DFT results

At the r²SCAN level, tetragonal Nb$_3$In in P4/mmm, tetragonal shows a lattice parameter a of 3.435 Å, a cell length c of 6.391 Å, a mass density of 8.668 g cm⁻³, a mean nearest-neighbour distance of 2.872 Å and a mean bond length at the Nb site for 9-fold coordination of 2.899 Å. At the r²SCAN level, a substitutional B impurity at the C site ($\mathrm{B_{C}}$) in hexagonal Tl$_3$CO$_3$F in P6$_3$/m, hexagonal (1 in 4) shows a lattice parameter a of 7.462 Å, a cell length c of 5.986 Å, an average distance from the dopant site to its 3 nearest neighbors of 1.374 Å and a per-atom volume change ΔV/V$_0$ of -1.833 %. At the r²SCAN level, Hf15B3C2N10 in Cm (far pair) shows a lattice parameter a of 10.30 Å, a unit-cell parameter b of 13.74 Å, a cell length c of 7.283 Å and a minimum distance between the two carbon atoms of 4.597 Å. According to PBEsol, a substitutional As impurity at the S site ($\mathrm{As_{S}}$) in tetragonal gadolinium sulfofluoride (GdSF) in P4/nmm, tetragonal (1 in 8) has a lattice parameter a of 3.800 Å, a cell length c of 6.865 Å, an average distance from the dopant site to its 13 nearest neighbors of 3.086 Å and a per-atom volume change ΔV/V$_0$ of 1.334 %. At the HSE06 level, orthorhombic-I hafnium(IV) oxide in Pbca, orthorhombic shows a lattice parameter a of 5.064 Å, a unit-cell parameter b of 10.03 Å, a cell length c of 5.226 Å, a mass density of 10.54 g cm⁻³, a mean nearest-neighbour distance of 2.079 Å and a minimum atomic pair distance r$_{min}$ of 2.045 Å. When it is measured, a = 5.06, b = 10.017, c = 5.228 Å (diffraction, on the paper's own axes). When HfO2 (tetragonal, P42/nmc) is measured, the density is 10.01 g/cm³ (high-temperature phase). At the PBEsol level, cubic Ba$_2$TiNbO$_6$ in Fm$\bar{3}$m, cubic shows a lattice parameter a of 8.046 Å. According to r²SCAN, Al substituting for Hg (site 1 of 2) in MgCd3Hg2S6 in Cm (1 in 6) has a lattice parameter a of 13.65 Å, a unit-cell parameter b of 4.154 Å, a cell length c of 11.66 Å, an average distance from the dopant site to its 4 nearest neighbors of 2.286 Å and a per-atom volume change ΔV/V$_0$ of -0.614 %. At the r²SCAN level, monoclinic Nb$_3$WMo$_6$ in P2$_1$/m, monoclinic shows a lattice parameter a of 7.836 Å, a unit-cell parameter b of 4.509 Å, a cell length c of 9.580 Å, a mass density of 10.59 g cm⁻³, a mean nearest-neighbour distance of 2.738 Å and a cell angle beta (conventional cell) of 105.9 °. At the r²SCAN level, tetragonal Rh$_2$InSn in I4/mmm, tetragonal shows a lattice parameter a of 4.376 Å, a cell length c of 6.992 Å, a mass density of 10.90 g cm⁻³, a mean nearest-neighbour distance of 2.801 Å and a minimum atomic pair distance r$_{min}$ of 2.801 Å. At the HSE06 level, a substitutional As impurity at the S site ($\mathrm{As_{S}}$) in monoclinic BaCoSO in P2$_1$/m, monoclinic (1 in 8) shows a lattice parameter a of 4.009 Å, a unit-cell parameter b of 6.101 Å, a cell length c of 6.728 Å, an average distance from the dopant site to its 2 nearest neighbors of 2.422 Å and a per-atom volume change ΔV/V$_0$ of 0.803 %. At the r²SCAN level, a substitutional Hg impurity at the Ga site ($\mathrm{Hg_{Ga}}$) in chromium gallium carbide MAX phase in P6$_3$/mmc, hexagonal (1 in 8) shows a lattice parameter a of 2.930 Å, a cell length c of 12.56 Å, an average distance from the dopant site to its 12 nearest neighbors of 2.849 Å and a per-atom volume change ΔV/V$_0$ of 7.238 %. At the r²SCAN level, Hg substituting for Al (3-fold site) in LaRhAl5 in P4/mmm (1 in 20) shows a lattice parameter a of 4.380 Å, a cell length c of 7.152 Å, an average distance from the dopant site to its 3 nearest neighbors of 2.759 Å and a per-atom volume change ΔV/V$_0$ of 1.479 %. At the r²SCAN level, Mn3Co2Pt3Ni4 in P4mm shows a lattice parameter a of 3.753 Å and a cell length c of 10.86 Å. At the r²SCAN level, orthorhombic LaGaSe$_2$ in Cmcm, orthorhombic shows a lattice parameter a of 4.181 Å, a unit-cell parameter b of 24.99 Å, a cell length c of 4.228 Å, a mass density of 5.513 g cm⁻³, a mean nearest-neighbour distance of 2.777 Å and a minimum atomic pair distance r$_{min}$ of 2.436 Å. At the r²SCAN level, a substitutional Si impurity at the O site ($\mathrm{Si_{O}}$) (site 1 of 3) in orthorhombic ditantalum pentoxide (Ta$_2$O$_5$) in Pmmn, orthorhombic (2.5% Si) shows a lattice parameter a of 3.821 Å, a unit-cell parameter b of 13.16 Å, a cell length c of 3.901 Å, an average distance from the dopant site to its 2 nearest neighbors of 2.040 Å and a per-atom volume change ΔV/V$_0$ of 1.436 %. At the r²SCAN level, tetragonal MgHfZn in P4/nmm, tetragonal shows a lattice parameter a of 3.277 Å, a cell length c of 10.70 Å, a mass density of 7.750 g cm⁻³, a mean nearest-neighbour distance of 2.827 Å and a minimum atomic pair distance r$_{min}$ of 2.799 Å. According to r²SCAN, Ta substituting for Cu in delafossite ScCuO2 in R-3m (1 in 7) has a lattice parameter a of 3.222 Å, a cell length c of 17.20 Å, an average distance from the dopant site to its 2 nearest neighbors of 1.934 Å and a per-atom volume change ΔV/V$_0$ of 1.352 %. According to r²SCAN, a substitutional Au impurity at the Co site ($\mathrm{Au_{Co}}$) in tetragonal HfCo$_2$Ga in P4/mmm, tetragonal (1 in 16) has a lattice parameter a of 4.027 Å, a cell length c of 3.385 Å, an average distance from the dopant site to its 12 nearest neighbors of 2.771 Å and a per-atom volume change ΔV/V$_0$ of 2.506 %. At the r²SCAN level, In substituting for Ge in CaRh2GeP in I4mm (20% In) shows a lattice parameter a of 4.070 Å, a cell length c of 10.34 Å, an average distance from the dopant site to its 5 nearest neighbors of 2.621 Å and a per-atom volume change ΔV/V$_0$ of 2.262 %. At the r²SCAN level, a substitutional Sc impurity at the Ta site ($\mathrm{Sc_{Ta}}$) in D022 TaPd$_3$ (11.1% Sc) shows a lattice parameter a of 3.905 Å, a cell length c of 7.996 Å, an average distance from the dopant site to its 12 nearest neighbors of 2.820 Å and a per-atom volume change ΔV/V$_0$ of 0.417 %. At the r²SCAN level, a substitutional Nb impurity at the Ti site ($\mathrm{Nb_{Ti}}$) in orthorhombic TiSi$_3$C$_4$ in Amm2, orthorhombic (1 in 6) shows a lattice parameter a of 3.135 Å, a unit-cell parameter b of 6.332 Å, a cell length c of 8.933 Å, an average distance from the dopant site to its 4 nearest neighbors of 2.027 Å and a per-atom volume change ΔV/V$_0$ of 0.510 %. According to r²SCAN, a substitutional Cl impurity at the B site ($\mathrm{Cl_{B}}$) (9-fold site) in orthorhombic Ta$_3$B$_4$ in Immm, orthorhombic (1 in 20) has a lattice parameter a of 3.168 Å, a unit-cell parameter b of 3.291 Å, a cell length c of 14.29 Å, an average distance from the dopant site to its 2 nearest neighbors of 2.277 Å and a per-atom volume change ΔV/V$_0$ of 3.313 %. At the r²SCAN level, hexagonal CaCu$_2$Ge in P6$_3$/mmc, hexagonal shows a lattice parameter a of 4.150 Å and a cell length c of 9.868 Å. According to r²SCAN, a substitutional Br impurity at the F site ($\mathrm{Br_{F}}$) in tetragonal KFeFCl$_2$ in P4/mmm, tetragonal (1 in 6) has a lattice parameter a of 5.040 Å, a cell length c of 4.129 Å, an average distance from the dopant site to its 2 nearest neighbors of 2.444 Å and a per-atom volume change ΔV/V$_0$ of 4.466 %.